DFT results

| formula | symmetry | system | lab value | theory | remark | result |
|---|---|---|---|---|---|---|
| GaAl2P3 | P3m1 | - | - | HSE06@PBE | - | computed lowest direct band-gap energy E_dir 2.978 eV |
| BInPSb | #160 | - | - | r2SCAN meta-GGA | - | formation energy 0.0 eV per atom |
| MgZnO2 | P3m1 | +3% biaxial strain in the (0001) plane | - | r2SCAN meta-GGA | - | volume per atom 12 Å^3/atom |
| titanium arsenide | #216 | - | - | r2SCAN meta-GGA | - | incompressibility 80 GPa |
| HgPbS2 | #160 | - | - | PBE+D3(BJ) | without LO-TO splitting | maximum zone-center phonon frequency (no LO-TO splitting) 240 cm⁻¹ |
| Pb3Se2SnTe2 | #12 | - | - | r2SCAN meta-GGA | doubtful | conduction-band effective mass 0.14 m0 |
| Bi2SbS3 | P-3m1 | - | - | DFT-LDA | - | mass density 7.649 g/cm^3; average nearest-neighbor distance 2.874 Å; lattice parameter a 4.382 Å; unit cell dimension c 8.302 Å; average of the 6 shortest interatomic distances from the S site 2.884 Å |
| B4C4ScSr | #83 | -1% uniaxial strain parallel to [110] | - | PBE+SOC | - | computed band gap 0.0 eV |
| C3Si | P-4m2 | - | - | GW (G₀W₀@PBE) | - | computed band gap 2.3 eV |
| B3InN4 | #44 | - | - | SevenNet-0 (machine-learned potential) | doubtful: it includes the strain energy of another functional's geometry | formation energy -0.2 eV per atom |
| 27R-SiC | R3m | - | volume = 10.34 Å³/atom (27-layer polytype, diffraction) | PET-MAD-S 1.6 (machine-learned potential) | - | volume per atom 10 Å^3/atom |
| Al2InN4Y | #111 | - | - | GGA-PBE | without LO-TO splitting | maximum zone-center phonon frequency (no LO-TO splitting) 646 cm⁻¹ |
| ReW | #65 | (100) biaxial strain, ε = -2% | - | SevenNet-l3i5 (machine-learned potential) | - | volume per atom 16 Å^3/atom |
| Cu3Al | P4/mmm | -4.5% uniaxial strain along [001], other dimensions held | - | PET-OMat-S (machine-learned potential) | without LO-TO splitting | maximum zone-center phonon frequency (no LO-TO splitting) 319 cm⁻¹ |
| Co2Fe2NiPd3 | #10 | (001) biaxial strain, ε = -1.6% | - | PET-OMat-S (machine-learned potential) | - | E_strain 5.949 meV per atom; mean in-plane stress σ_∥ (positive = tensile) -2.377 GPa |
| O5TiW | #38 | (010) biaxial strain, ε = +2.4% | - | GGA-PBE | - | longest W–X distance (X = first-shell neighbor) 2.067 Å; lattice strain perpendicular to the (010) planes -1.227 % |